First-principles data

formula  space group  system  theory  remark  result  experiment
Sn₂MgSb₂  No. 36  -  PET-MAD-S 1.6 (machine-learned potential)  -  lowest zone-centre optic mode frequency (negative when imaginary) 32.67 cm-1  -
Cu₃CeB  No. 221  in the CeRh₃B lattice  r²SCAN  doubtful  magnetic moment per atom 0.3 μ_B/atom  -
Ga₄AsBi₃  No. 215  -  GGA-PBEsol  -  formation energy 0.0 eV atom⁻¹  -
Ir₄RuMn  No. 10  -  TASK  -  N(E) within ~0.2 eV of EF 0.765 states/eV per atom; spin polarisation of the electronic states near the Fermi level 21.39 %; maximum site-projected spin moment 3.684 Bohr magnetons  -
NiZr₂S₄  No. 8  -4.5% [010] uniaxial strain, lateral dimensions fixed  GFN1-xTB (tight binding)  doubtful: it relaxed to a cell whose proportions differ from the given one's by over 8%  total energy per atom referenced to zero strain 12.05 meV/atom; σ_uniaxial (tensile > 0) -4.294 GPa  -
Cd₃PbS₄  No. 8  -  GGA-PBEsol  -  me* 0.50 m_0  -
IrKS₂  No. 166  -  DD-r2SCANH  -  theoretical E_gap 2.3 eV  -
Al₃Mn₄Hf₂  No. 164  ↑↓↑↓ spin stacking of (112̄0) planes  MS-B86bl  -  magnetic moment per atom 0.0 μ_B/atom  -
SnZrO3  Amm2  -0.5% biaxial strain in the (010) plane  LMBJ  -  orientationally averaged effective hole mass (harmonic average) 0.666 m_0  -
Zn₃Mn₂MgS₂Se₄  No. 8  -  r²SCAN  -  magnetic moment per atom 0.8 μ_B/atom  -
Mn₂BaF₆  No. 162  in the SrMn₂F₆ lattice  mBJ  -  maximum site-projected spin moment 4.632 Bohr magnetons  -
In₂Lu₆N  No. 225  -  PET-OMat-S (machine-learned potential)  -  formation energy -0.6 eV atom⁻¹  -
HgGe2SnSe4  Cmmm  -  HSE  -  theoretical E_gap 0.0 eV  -
HgCd₄S₅  No. 166  -  MACE-MPA-0 (machine-learned potential)  -  lowest zone-centre optic mode frequency (negative when imaginary) -71.73 cm-1  -
ZrCaK₂Se₄  No. 10  -  optPBE-vdW  -  formation energy -1.6 eV atom⁻¹  -
BiNa₂K  No. 59  -  PET-MAD-S 1.6 (machine-learned potential)  -  bulk modulus B0 13 GPa  -
TiLi₂I₆  No. 162  -  rev-vdW-DF2  -  theoretical Eg^dir 0.719 eV  -
Au₃MnTi₄  No. 123  -  r²SCAN  doubtful  magnetic moment per atom 0.3 μ_B/atom  -
Nb₂TaSiC₄  No. 156  20% unlike-species pairs, P3m1 ordering  GGA-PBEsol  -  N(E) within ~0.4 eV of EF 0.422 states/eV per atom; energy relative to the P3m1 ordering with 40% unlike pairs 0.193 meV/atom  -
Zn₆FePtBa₂  No. 225  -  TASK  doubtful  N(E) within ~0.2 eV of EF 0.456 states/eV per atom  -
AgYS2  R3m  -  DFT-LDA  -  theoretical E_gap 1.3 eV  -
Al₂Ca₂Te₅  No. 164  -0.8% (0001) biaxial strain  r2SCAN+D3(BJ)  -  total energy per atom referenced to zero strain 1.027 meV/atom; average in-plane stress (σxx + σyy)/2 (tensile > 0) -0.625 GPa  -
ZnNiCo₂Lu₄  No. 166  in the Sc₄Co₂NiZn lattice  GGA-PBEsol  -  N(E) within ~0.2 eV of EF 0.623 states/eV per atom; Voigt–Reuss–Hill shear modulus 59.97 GPa; E_VRH 160.4 GPa; C11 248.6 GPa; C12 128.3 GPa; C13 118.3 GPa  -
ZnCaTeSO₈  No. 156  -  r²SCAN  -  formation energy -1.6 eV atom⁻¹  -
BaRhWO6  P312  -  optPBE-vdW  -  N(E) within ~0.2 eV of EF 0.510 states/eV per atom; spin polarisation of the electronic states near the Fermi level -80.65 %; maximum site-projected spin moment 0.587 Bohr magnetons  -
In₅Ag₈Ni  No. 38  external pressure of 10 GPa  r²SCAN  -  lattice parameter a 4.515 Å; b 3.007 Å; unit-cell edge length c 35.04 Å; calculated density 10.44 g/cc; average distance from each atom to its closest neighbor 2.787 Å; shortest Ni–X distance (X in the first shell) 2.761 Å  -
Pt2CoAl2  I4/mmm  -  r²SCAN  -  magnetic moment per atom 0.4 μ_B/atom  -
Ca₄Sr₄Ba  No. 139  -  GGA-PBEsol  -  bulk modulus B0 14 GPa  -
SrSn3Ti4O12  Amm2  -  GW (G₀W₀@r2SCAN)  -  theoretical Eg^dir 2.965 eV  -
6H-Ta₂SrBa₃O₉  -  external pressure of 3 GPa  r²SCAN  -  atomic volume 16 Å³/atom  Ta2SrBa3O9 (P63/m) at ambient pressure: volume 16.35 Å³/atom (diffraction)
PbMn₇  No. 225  -  PET-OMat-S (machine-learned potential)  -  lowest zone-centre optic mode frequency (negative when imaginary) 85.79 cm-1  -
vacancy-ordered double perovskite SnK₂Cl₆  No. 225  -2.25% [110] uniaxial strain  PBE0  -  theoretical E_gap 4.4 eV  -